DFT results

When tetragonal SrRh2P2 in I4/mmm, No. 139 (spin-paired calculation) is calculated with DFT-r2SCAN, the calculated band gap is 0.0 eV.

We ran DD-r2SCANH with spin-orbit coupling on YOBr in P4/nmm and found that its calculated band gap is 6.6 eV.

We ran DFT-r2SCAN on chalcopyrite CuGaSe2 in I-42d, No. 122 and found that its calculated band gap is 0.6 eV. Experimentally, it has a band gap of 1.67 eV (chalcopyrite).

We ran DFT-HSE06 on Rb3Ta3O6(BO3)2 in P-62m and found that its calculated band gap is 4.2 eV.

We ran DFT-r2SCAN on monoclinic MgZn3Ti2O8 in C2/m, No. 12 and found that its calculated band gap is 2.8 eV.

We ran DFT-HSE06 on hexagonal NaBaPdH3 in P63/mmc, No. 194 and found that its calculated band gap is 2.3 eV.

We ran DFT-r2SCAN on orthorhombic Pt5Al3 in Pbam, No. 55 and found that its calculated band gap is 0.0 eV.

We ran DFT-HSE06 on hexagonal NaHgP in P63/mmc, No. 194 and found that its calculated band gap is 0.0 eV.

We ran GW (G₀W₀@r2SCAN) on tetragonal Zn2In2N3F in P-4m2, No. 115 (start: r²SCAN) and found that its calculated band gap is 1.3 eV.

We ran DFT-HSE06 on orthorhombic BaLaCuS3 in Cmcm, No. 63 and found that its calculated band gap is 2.3 eV.

We ran DFT-HSE06 on tetragonal PbInBSe4 in I-4, No. 82 and found that its calculated band gap is 2.2 eV.

When orthorhombic Na2CdTe2 in Ibam, No. 72 is calculated with DFT-HSE06, the calculated band gap is 2.2 eV.

When hexagonal RbCd(CO3)F in P-6m2, No. 187 is calculated with DFT-r2SCAN, the calculated band gap is 2.4 eV. In experiments on RbCd(CO3)F (P-6m2), the optical gap is 5.05 eV (powder, diffuse reflectance).

We ran DFT-HSE06 on orthorhombic Na2CO3 in Pmmn, No. 59 and found that its calculated band gap is 5.7 eV.

We ran DFT-r2SCAN on tetragonal NaCa4Pb13Sb2 in P4/m, No. 83 and found that its calculated band gap is 0.0 eV.

We ran DFT-r2SCAN on orthorhombic ZrSiSb in Pnma, No. 62 and found that its calculated band gap is 0.0 eV.

We ran r2SCAN+rVV10 on MgRhH2 in P4/mmm and found that its calculated band gap is 0.0 eV.

We ran DFT-r2SCAN on SrTeO3 in R3m and found that its calculated band gap is 1.8 eV.

We ran DFT-HSE06 on orthorhombic CsLiZrSe3 in Cmcm, No. 63 and found that its calculated band gap is 1.6 eV.

We ran GW (G₀W₀@r2SCAN) on Ba8HfSn7O24 in Pm-3m (start: r²SCAN) and found that its calculated band gap is 3.7 eV.

When spinel CdIn2O4 in Fd-3m is calculated with DFT-r2SCAN, the calculated band gap is 1.6 eV.

When RhTe6Cl3 in R-3c is calculated with evGW0, the calculated band gap is 1.9 eV.

We ran HSE06+D3 on hexagonal CaH2 in P63/mmc, No. 194 and found that its calculated band gap is 0.0 eV.

We ran r2SCAN+rVV10 on monoclinic CsLiHf2S5 in C2/m, No. 12 and found that its calculated band gap is 1.9 eV.